With rSCAN, we obtain for trigonal InAl2 in P-3m1, trigonal (-3% biaxial strain in the (0001) plane, other dimensions held) a calculated band gap of 0.0 eV.
Calculations on trigonal Sn8Ge7Si in P3m1, trigonal with HSE06 yield a density of states within about 0.4 eV of the Fermi level of 0.072 states/eV per atom.
With PBEsol, we obtain for tetragonal NaHg2GaS4 in I-42m, tetragonal a hole mass (harmonic mean over directions) of 0.337 m_e, a shear modulus (Hill average) of 13.96 GPa, a Young's modulus (Hill average) of 38.29 GPa, an elastic constant C11 of 70.48 GPa and an elastic constant C12 of 47.43 GPa.
With BEEF-vdW, we obtain for In4PbGe3Te4 in Pm (+0.75% biaxial strain in the (001) plane) a calculated band gap of 0.0 eV.
Calculations on PuGe3 in Pm-3m with LDA (remark: not the ground state) yield a mean Fermi velocity of 2.065 10⁵ m/s, a spin polarisation near the Fermi level of 59.66 %, a shear modulus (Hill average) of 62.49 GPa, a Young's modulus (Hill average) of 154.8 GPa, an elastic constant C11 of 170.6 GPa and an elastic constant C12 of 63.03 GPa.
Calculations on hexagonal WMoS4 in P-6m2, hexagonal (P-6m2 order with 0% unlike pairs) with HSE06+D3 yield a calculated band gap of 1.5 eV. In the lab, WMoS4 (alloy, P63/mmc) shows a band gap of 1.4 eV (photoluminescence at ambient conditions).
Calculations on trigonal Fe7Ni2 in P-3m1, trigonal (+2.4% biaxial strain in the (0001) plane) with HSE06 yield a net magnetic moment of 2.5 μB/atom.
With optB88-vdW, we obtain for trigonal Ta2VSnSe8 in P3m1, trigonal (-2% uniaxial strain along [11-20]) a net magnetic moment of 0.1 μB/atom.